Computed values

GeSi<sub>2</sub>N<sub>4</sub> (space group Cc), neutral antisite Ge on the Si sublattice (site 2 of 2), supercell of 28 atoms | GLLB-SC | calculated widest gap near the Fermi level: 4.993 eV | calculated gap between filled and empty levels: 4.993 eV
WSeS (tungsten sulfoselenide) (space group P-6m2), substitutional Bi impurity at the S site (site 2 of 2), substituted fraction x = 1/12 | DFT-r2SCAN (remark: doubtful: it includes the strain energy of another functional's geometry) | substitution energy: 2.9 eV
W<sub>2</sub>MoS<sub>5</sub>Se (space group Cm), atomically thin sheet, number of layers: 2 | PBE+D3(BJ) (remark: doubtful) | ionization energy: 5.4 eV
PdPtCd<sub>4</sub>MgZn (space group Fmm2) | PET-OMAD-S (machine-learned potential) | bulk modulus: 99 GPa
cubic gallium(III) phosphide | RPBE | formation energy: -0.4 eV/atom; vs expt.: formation enthalpy = -100.2 kJ/mol, or -0.5193 eV/atom (zincblende, 298 K)
Sb<sub>4</sub>SeS<sub>5</sub>, atomically thin sheet | HSEsol (remark: doubtful) | electron affinity: 4.8 eV
α-tin(II) sulfide (space group Pnma), (110) surface plane, film thickness 9.5 Å | MS2 | electron affinity: 4.4 eV; vs expt.: SnS (Pnma): electron affinity = 3.65 eV (single crystal, 300 K, XPS and IPES)
MoWSe3Te, sheet | HSE06@PBE (remark: doubtful) | ionization energy: 5.0 eV
TiGeSi (space group F222), (110) surface, 4.2 Å film | DFT-PBEsol | work function: 3.8 eV
WAl<sub>4</sub> (space group I4/m), (110) surface plane, film thickness 4.6 Å | DFT-PBE | surface energy: 1.6 J/m2
Ga<sub>4</sub>Al<sub>3</sub>P<sub>7</sub> (space group R3m), substitutional Si impurity at the Ga site (site 1 of 4), doped with 25% silicon | DFT-PBE | lattice constant a: 3.909 Å | lattice constant c: 65.31 Å | mean distance from the doped site to its 4 nearest neighbours: 2.308 Å | change in volume per atom: -1.341 %
L10 NiFe (space group P4/mmm), (110) surface plane, film thickness 3.6 Å | vdW-DF2 (remark: doubtful: it includes the strain energy of another functional's geometry) | surface energy: 2.1 J/m2
alpha-NaFeO2-type potassium bismuth sulfide, (11-20) surface plane, film thickness 12.3 Å | DFT (LDA) | ionization energy: 4.7 eV
rutile titania | DFT-HSE06 | calculated smallest direct gap: 3.317 eV; vs expt.: smallest direct gap = 3.2 eV (rutile)
Al<sub>2</sub>Cu (space group P2/m), (001) surface plane, film thickness 13.1 Å | DFT (LDA) (remark: doubtful: it includes the strain energy of another functional's geometry) | surface energy: 1.2 J/m2
wurtzite cadmium(II) sulfide | SevenNet-l3i5+D3(BJ) (machine-learned potential) | volume: 25 Å³/atom; vs expt.: volume = 25.12 Å³/atom (diffraction)
PbSnTe<sub>2</sub> (space group P4/mmm), (110) surface plane, film thickness 9.7 Å | HSE06@PBE | calculated smallest direct gap: 0.696 eV
Ga2AlAs3 (space group P3m1), (11-20) surface, 10.1 Å film | r2SCAN+D3(BJ) | ionization energy: 5.3 eV
HfTaSe<sub>4</sub>, atomically thin sheet | DFT-r2SCAN (remark: doubtful) | density of states within about 0.4 eV of the Fermi level: 0.374 states/eV per atom
MgCd3S2Se2 (space group Cm) | DFT-PBEsol | formation energy: -0.8 eV/atom
Zr6CN3 (space group R3), S substituting for N (site 1 of 3), 1 in 9 | DFT-r2SCAN | density of states within about 0.4 eV of the Fermi level: 0.498 states/eV per atom
Mo2SSe3 (space group Pmn21), sheet, 1 layer | DFT-PBEsol (remark: doubtful: it includes the strain energy of another functional's geometry) | formation energy: -0.7 eV/atom
SnGeSi4 (space group P-1) | DFT-HSE06 | calculated band gap: 1.0 eV
CdPb (space group P-6m2), (11-20) surface plane, film thickness 8.5 Å | DFT-PBE (remark: doubtful) | density of states within about 0.2 eV of the Fermi level: 0.492 states/eV per atom